At the r²SCAN+U level, CrTa₂O₅N (#8) shows a maximum spin moment within an atomic sphere of 2.45 Bohr magnetons.

According to DFT (r2SCAN), Sc₄In (#139) has a maximum spin moment within an atomic sphere of 0.61 Bohr magnetons.

According to r²SCAN+rVV10, Ni₂VSe₃ (#11) has a maximum spin moment within an atomic sphere of 0.92 Bohr magnetons.

According to DFT (r2SCAN), VPt (P4/mmm) has a maximum spin moment within an atomic sphere of 1.10 Bohr magnetons.

At the r²SCAN+U level, MnP₂O₇ (#2) shows a maximum spin moment within an atomic sphere of 2.58 Bohr magnetons.

At the DFT (r2SCAN) level, CoNi₃As₂ (#72) shows a maximum spin moment within an atomic sphere of 0.25 Bohr magnetons.

According to r²SCAN+U+rVV10, TiBr₂ (#186) has a maximum spin moment within an atomic sphere of 1.61 Bohr magnetons and an energy of the lowest competing magnetic order relative to the lowest altermagnetic order of -17 meV per magnetic atom.

According to r²SCAN+U, CoCr(BO₃)₂ (#148) has a maximum spin moment within an atomic sphere of 2.46 Bohr magnetons.

At the DFT (r2SCAN) level, Zr5Co2Au (I4/mcm) shows a maximum spin moment within an atomic sphere of 0.67 Bohr magnetons.

At the r²SCAN+rVV10 level, CsNaTcO₄ (#82) shows a maximum spin moment within an atomic sphere of 0.40 Bohr magnetons.

At the r²SCAN+U+rVV10 level, Rb₂InTiI₆ (#2) shows a maximum spin moment within an atomic sphere of 0.99 Bohr magnetons.

At the r²SCAN+U level, Ba₂MnSi₂O₇ (#15) shows a maximum spin moment within an atomic sphere of 4.05 Bohr magnetons. Experiment gives Ba2MnSi2O7 (P-421m) an ordered moment of 4.1 μB (powder, for Mn, neutron diffraction at 0.53 TN).

According to DFT (r2SCAN), AgBi₂IrO₈ (#65) has a maximum spin moment within an atomic sphere of 0.68 Bohr magnetons.

At the r²SCAN+U level, Ti₂SnTaO₈ (#65) shows a maximum spin moment within an atomic sphere of 0.35 Bohr magnetons.

At the r²SCAN+U+rVV10 level, Cs6Fe2O5 (Cm) shows a maximum spin moment within an atomic sphere of 3.21 Bohr magnetons.

According to DFT (r2SCAN), ScV₂ (#139) has a maximum spin moment within an atomic sphere of 1.50 Bohr magnetons.

At the r²SCAN+rVV10 level, RbGdHgSe₃ (#63) shows a maximum spin moment within an atomic sphere of 6.99 Bohr magnetons and an energy of the lowest competing magnetic order relative to the lowest altermagnetic order of -1.0 meV per magnetic atom.

At the DFT (r2SCAN) level, Sc₆In₅Sn (#71) shows a maximum spin moment within an atomic sphere of 0.45 Bohr magnetons.

At the DFT (r2SCAN) level, Zr₂Fe₃Al (#194) shows a maximum spin moment within an atomic sphere of 2.33 Bohr magnetons and an energy of the lowest competing magnetic order relative to the lowest altermagnetic order of -302 meV per magnetic atom.

According to r²SCAN+U, CrIrO₄ (#109) has a maximum spin moment within an atomic sphere of 2.19 Bohr magnetons and an energy of the lowest competing magnetic order relative to the lowest altermagnetic order of -77 meV per magnetic atom.

At the DFT (r2SCAN) level, MnGa₄Al (#140) shows a maximum spin moment within an atomic sphere of 2.76 Bohr magnetons.

According to r²SCAN+U, Cs₂USCl₅ (#107) has a maximum spin moment within an atomic sphere of 1.14 Bohr magnetons.

According to r²SCAN+U, VP2O6 (C2/c) has a maximum spin moment within an atomic sphere of 2.24 Bohr magnetons.

At the DFT (r2SCAN) level, Co₇P₄ (#187) shows a maximum spin moment within an atomic sphere of 1.82 Bohr magnetons.

According to DFT (r2SCAN), GdAu (#63) has a maximum spin moment within an atomic sphere of 7.14 Bohr magnetons.

According to DFT (r2SCAN), Ta₄FeB (#124) has a maximum spin moment within an atomic sphere of 1.88 Bohr magnetons.

At the DFT (r2SCAN) level, Ti₆RuSn₂ (#189) shows a maximum spin moment within an atomic sphere of 0.36 Bohr magnetons.

According to DFT (r2SCAN), Ti4Mn2Si5 (Ibam) has a maximum spin moment within an atomic sphere of 2.35 Bohr magnetons and an energy of the lowest competing magnetic order relative to the lowest altermagnetic order of -315 meV per magnetic atom.

According to DFT (r2SCAN), CrCoRuAl (F-43m) has a maximum spin moment within an atomic sphere of 2.04 Bohr magnetons.

According to r²SCAN+U, NiGeO₃ (#148) has a maximum spin moment within an atomic sphere of 1.70 Bohr magnetons.

According to DFT (r2SCAN), MoPt2-type CrNi₂ (#71) has a maximum spin moment within an atomic sphere of 2.39 Bohr magnetons.

At the r²SCAN+U+rVV10 level, BiCu₂Br₆ (#2) shows a maximum spin moment within an atomic sphere of 0.26 Bohr magnetons.